{"formula": "orthorhombic rubidium copper hafnium sulfide Rb2Cu2HfS4", "sg": "C222, orthorhombic", "case": "uniaxial strain ε = -1.5% along [001]", "xc": "HSE06 hybrid DFT", "theoretical minimum direct energy gap [eV]": 3.559, "strain energy per atom [meV atom⁻¹]": 1.168, "uniaxial stress σ (positive in tension) [GPa]": -0.997}
{"formula": "tetragonal silver cadmium aluminum telluride AgCd2AlTe4", "sg": "I-42m, tetragonal", "case": "at p = 3 GPa", "xc": "DFT (PBEsol)", "theoretical minimum direct energy gap [eV]": 1.070}
{"formula": "Cd2SSe", "sg": "R3m", "xc": "HSE06 hybrid DFT", "theoretical minimum direct energy gap [eV]": 1.646}
{"formula": "wurtzite beryllium monoxide", "sg": "P63mc, hexagonal", "case": "uniaxial strain ε = -1.5% along [0001]", "xc": "TASK", "theoretical minimum direct energy gap [eV]": 9.959, "lab value": "unstrained BeO (P63mc): band gap = 10.4 eV"}
{"formula": "AlGaS2", "sg": "Cm", "xc": "DD-PBE0", "theoretical minimum direct energy gap [eV]": 2.999}
{"formula": "BeCdGe2As4", "sg": "I-4", "xc": "DSH+SOC", "theoretical minimum direct energy gap [eV]": 1.045}
{"formula": "chalcopyrite zinc silicon diarsenide", "case": "at p = 2 GPa", "xc": "r²SCAN+rVV10", "theoretical minimum direct energy gap [eV]": 1.331, "lab value": "ZnSiAs2 (chalcopyrite, I-42d) at ambient pressure: smallest direct gap = 2.12 eV (300 K, A transition, pseudodirect material)"}
{"formula": "rhombohedral CsZn2BO3Cl2", "sg": "R32, rhombohedral", "xc": "HSE06 hybrid DFT", "theoretical minimum direct energy gap [eV]": 5.956}
{"formula": "monoclinic BeIn2SnAs2P2", "sg": "C2, monoclinic", "case": "at p = 1 GPa", "xc": "HSE06 hybrid DFT", "theoretical minimum direct energy gap [eV]": 1.339}
{"formula": "monoclinic calcium magnesium nitride Ca2MgN2", "sg": "C2/m, monoclinic", "case": "+1% biaxial strain in (001), no Poisson relaxation", "xc": "r²SCANh", "theoretical minimum direct energy gap [eV]": 1.237}
{"formula": "cubic aluminium nitride (AlN)", "sg": "F-43m, cubic", "case": "under +2.4% shear between [001] and [110]", "xc": "HSE06 hybrid DFT", "theoretical minimum direct energy gap [eV]": 5.462, "strain energy per atom [meV atom⁻¹]": 3.634, "shearing stress [GPa]": 4.664, "lab value": "AlN (F-43m): smallest direct gap = 5.93 eV (film, spectroscopic ellipsometry)"}
{"formula": "monoclinic Na4AuIBrCl", "sg": "P2/m, monoclinic", "case": "uniaxial strain ε = -1.6% along [001]", "xc": "DFT (PBEsol)", "theoretical minimum direct energy gap [eV]": 2.381}
{"formula": "LuScCu2O2S2", "sg": "P4mm", "xc": "r2SCAN meta-GGA", "theoretical minimum direct energy gap [eV]": 1.824}
{"formula": "Ba2Cu2Cd2S5", "sg": "C2/m", "case": "+2% uniaxial strain along [001], other dimensions held", "xc": "HSE06 hybrid DFT", "theoretical minimum direct energy gap [eV]": 2.145, "lab value": "unstrained Ba2Cu2Cd2S5 (C2/m): band gap = 2.21 eV (UV-vis diffuse reflectance)"}
{"formula": "rhombohedral ordered AlP0.25As0.5Sb0.25", "sg": "R3m, rhombohedral", "case": "at p = 6 GPa", "xc": "DFT (PBEsol)", "remark": "doubtful: the gap is so narrow that the bands may be crossed or inverted", "theoretical minimum direct energy gap [eV]": 0.780}
{"formula": "monoclinic ordered CdS0.25Se0.75", "sg": "Pm, monoclinic", "case": "ε_biax = -0.8% in the (001) plane", "xc": "r²SCANh", "theoretical minimum direct energy gap [eV]": 1.715}